First-principles data

formula  space group  system  functional  remark  result  experiment
intermetallic AgYSn2  P4/mmm, tetragonal  on the lattice of MgYSn2  GGA-PBEsol  -  lowest Γ-point phonon frequency excluding acoustic modes (imaginary reported as negative) 57.65 cm^-1  -
intermetallic YPdSn  P-62m, hexagonal  -  r²SCAN  -  second-order elastic constant C33 130.6 GPa; second-order elastic constant C44 58.67 GPa; Hill-averaged Poisson ratio 0.302; polycrystalline P-wave velocity 4.543 km/s; shear sound speed (polycrystalline) 2.422 km/s; Debye temperature from elastic constants 288.7 K  -
1T-HfS2  P-3m1  -  GW (G0W0@r²SCAN)  -  computed band gap 2.18 eV  band gap 1.99 eV (1T, CdI2-type, 300 K, optical absorption)
AgCuCdSnSe4  I-4, tetragonal  -  r²SCAN+rVV10  -  volume per atom 25.8 Å³/atom  -
CuInSiGeO6  R3  -  GGA-PBEsol  -  mean density of states in a window of roughly ±0.4 eV centred on EF 0.637 states/eV per atom; Hill shear modulus 102.1 GPa; VRH-averaged elastic modulus E 259.2 GPa; second-order elastic constant C11 381.5 GPa; second-order elastic constant C12 157.4 GPa; second-order elastic constant C13 92.69 GPa  -
stannite Cu2HgSnS4  -  -2.4% uniaxial strain along [100], other dimensions held  HSE  -  computed Eg^dir 0.876 eV; strain energy Es 3.640 meV atom⁻¹; stress along the uniaxial loading direction (positive for tension) -2.238 GPa  unstrained Cu2HgSnS4 (I-42m): band gap 0.83 eV (powder, UV/Vis/NIR diffuse reflectance)
Mg6SSe5  C2/m, monoclinic  -  SCAN+rVV10  doubtful  me* 0.30 m_0  -
ordered Mg0.75Hg0.25S  P-43m, cubic  at 1 GPa  r²SCAN  without LO-TO splitting  top zone-centre optical mode 358 cm^-1  -